Calculations on Na2AgRhCl6 (space group R3) with r2SCAN+D3(BJ) yield a volume of 23.7 Å³/atom.
Calculations on monoclinic ordered Ba2AsCl0.5Br0.5 (space group P2/m, monoclinic) with PBEsol yield a volume of 36.2 Å³/atom.
With PBEsol, we obtain for Cs3SeO4H (space group P-43m) a volume of 24.7 Å³/atom.
With HSE06, we obtain for monoclinic cadmium mercury zinc telluride Cd3HgZn2Te6 (space group Cm, monoclinic) a volume of 33.1 Å³/atom.
With MACE-MPA-0 (machine-learned potential), we obtain for tetragonal EuSb2O4I (space group P4/mmm, tetragonal) a volume of 18.2 Å³/atom.
Calculations on MgBeZn4Te6 (space group P3m1) with PBEsol yield a volume of 27.8 Å³/atom.
Calculations on rhombohedral ordered Ba0.5Ca0.5S (space group R-3m, rhombohedral) with HSE06 yield a volume of 27.8 Å³/atom.
Calculations on orthorhombic AlBP2 (space group Pmc2_1, orthorhombic) with PBEsol yield a volume of 15.7 Å³/atom.
Calculations on bct Si (space group I4/mmm, tetragonal) (under 4 GPa pressure) with r2SCAN+rVV10 yield a volume of 20.3 Å³/atom. In the lab, Si (Fd-3m) at ambient pressure shows a volume of 20.02 Å³/atom (298 K, diffraction).
With r2SCAN, we obtain for RuRhP (space group F-43m) a volume of 13.9 Å³/atom.
Calculations on double perovskite Ba2YSbO6 with optB88-vdW yield a volume of 15.2 Å³/atom.
Calculations on rhombohedral lithium titanium carbide LiTi2C (space group R3m, rhombohedral) with r2SCAN+SOC yield a volume of 15.3 Å³/atom.
With PBEsol, we obtain for tetragonal tin lead carbide Sn2PbC (space group I-42d, tetragonal) a volume of 24.6 Å³/atom.
With r2SCAN, we obtain for InGa2AlSb4 (space group Amm2) a volume of 30.5 Å³/atom.
Calculations on WMo3Se8 (space group P-6m2) (-1.5% uniaxial strain along [11-20]) with rVV10 yield a volume of 21.2 Å³/atom.
Calculations on orthorhombic Au-Ag-Cu compound AuAgCu (space group Imm2, orthorhombic) with r2SCAN+D3(BJ)-ATM yield a volume of 15.4 Å³/atom.
With PBEsol, we obtain for orthorhombic ordered Mg0.5Cd0.25Zn0.25S (space group Amm2, orthorhombic) a volume of 22.2 Å³/atom.
With r2SCANh, we obtain for CuBr3 (space group R-3m) a volume of 26.5 Å³/atom.
Calculations on defect chalcopyrite ZnGa2Te4 with PBEsol yield a volume of 29.6 Å³/atom.
Calculations on rhombohedral ordered Hg0.25Mg0.75S (space group R3m, rhombohedral) with r2SCAN+SOC yield a volume of 23.4 Å³/atom.
Calculations on monoclinic aluminum sulfide AlS (space group C2/m, monoclinic) with r2SCAN+D3(BJ)-ATM yield a volume of 22.0 Å³/atom.
Calculations on hexagonal gallium oxide Ga2O3 (space group P6_3/mmc, hexagonal) with r2SCAN yield a volume of 10.2 Å³/atom. As measured, Ga2O3 (C2/m) has a volume of 10.44 Å³/atom (273 K, diffraction).
With r2SCAN+SOC, we obtain for orthorhombic ordered In0.5Al0.5BAs2 (space group Pmm2, orthorhombic) a volume of 19.2 Å³/atom.
Calculations on trigonal CrTiSi3C5 (space group P3m1, trigonal) (biaxially strained by -0.5% in the (0001) plane) with r2SCAN+rVV10 yield a volume of 11.0 Å³/atom.
Calculations on hexagonal yttrium scandium boride YScB4 (space group P6/mmm, hexagonal) with HSE12 yield a volume of 10.9 Å³/atom.
With LDA, we obtain for tetragonal Cs5AuSOSe (space group P4mm, tetragonal) a volume of 39.3 Å³/atom.
With SG4, we obtain for orthorhombic InGa5NPBi4 (space group Pmm2, orthorhombic) a volume of 25.9 Å³/atom.
Calculations on orthorhombic scandium yttrium nitride ScY2N3 (space group Immm, orthorhombic) with LAK yield a volume of 14.0 Å³/atom.
Calculations on orthorhombic La-Rh-Pt compound LaRh2Pt3 (space group Cmmm, orthorhombic) with MACE-MPA-0 (machine-learned potential) yield a volume of 18.7 Å³/atom.
With r2SCAN, we obtain for orthorhombic Cu2SiTe3 (space group Imm2, orthorhombic) a volume of 26.0 Å³/atom.
Calculations on cubic barium osmium oxide BaOsO3 (space group Pm-3m, cubic) with LDA yield a volume of 12.5 Å³/atom.
Calculations on AgAlSe2 (space group P3m1) (-1.5% biaxial strain in the (0001) plane) with PET-OMat-S (machine-learned potential) yield a volume of 21.5 Å³/atom. As measured, unstrained AgAlSe2 (I-42d) has a volume of 23.83 Å³/atom (diffraction).